compound, symmetry, system, functional, remark, total magnetic moment per atom [Bohr magnetons per atom], expt.
Co3PtN, Pm-3m, +2% biaxial strain in the (001) plane, vdW-DF-cx, -, 1.0, -
cobalt(II) oxide, R3m, -, DFT (r2SCAN), -, 0.0, -
L10 NiFe, P4/mmm, "+3% [100] uniaxial strain, lateral dimensions fixed", r2SCAN+SOC, -, 1.8, "unstrained NiFe (alloy, Fm-3m): saturation moment per atom 1.64 μB (magnetic induction)"
Mg2MnHgTe4, P3m1, -, M11, not the ground state, 0.6, -
BaMn2Pb2, Fmmm, -, hybrid DFT (HSE06), -, 1.8, -
ReFeCo, P3m1, -, HLE17, -, 1.4, -
Co2ZnSn, Fm-3m, +0.8% biaxial strain in the (110) plane, DFT (r2SCAN), -, 0.3, -
MnAlPb, I4mm, -, BEEF-vdW, doubtful: it relaxed to a cell whose proportions differ from the given one's by over 8%, 1.2, -
MnPtNi4, Cmmm, "+1.5% [100] uniaxial strain, lateral dimensions fixed", hybrid DFT (HSE06), -, 1.3, -
SrMnSn, P4/nmm, -, rev-vdW-DF2, -, 0.0, -
Zr3MnO, Pm-3m, -, DFT-PBEsol, -, 0.5, -
Mo2Co3Pt, P-6m2, -, AM05, -, 0.5, -
FeAsF6, R-3, -, DFT (LDA), not the ground state, 0.6, -
Rb3Cr3Se2S4, P1, -, MS-B86bl, -, 0.8, -
Cs2MoF5, P4/mmm, ε_biax = +1.5% in the (001) plane, r2SCAN+SOC, not the ground state, 0.4, -
SrNi, P63/mmc, on the lattice of BaNi, DFT-PBEsol, -, 0.0, -
Co3Pt3Ni2, Fmmm, -, hybrid DFT (HSE06), -, 1.2, -
VCrTi2Ta2C6, C2, -, PBEsol+SOC, -, 0.1, -
CsRbK2CuAs2, R3m, -, BLYP, -, 0.1, -
PdFeOTe, P4/nmm, 4.5 GPa, PBEsol+SOC, -, 0.7, -
MnSeTe, P3m1, -, DFT (LDA), -, 1.0, -
L12 Ni3Fe, Pm-3m, -3% uniaxial deformation along [110], DFT (LDA), -, 1.1, "unstrained Ni3Fe (Cu3Au type, Pm-3m): saturation moment per atom 1.2 μB (ordered, approximate)"
Ta2FeCoNi4, Cmmm, -, AM05, -, 0.3, -
alpha-Sr2VO4, I4/mmm, ε_biax = +1% in the (001) plane, DFT (r2SCAN), -, 0.1, -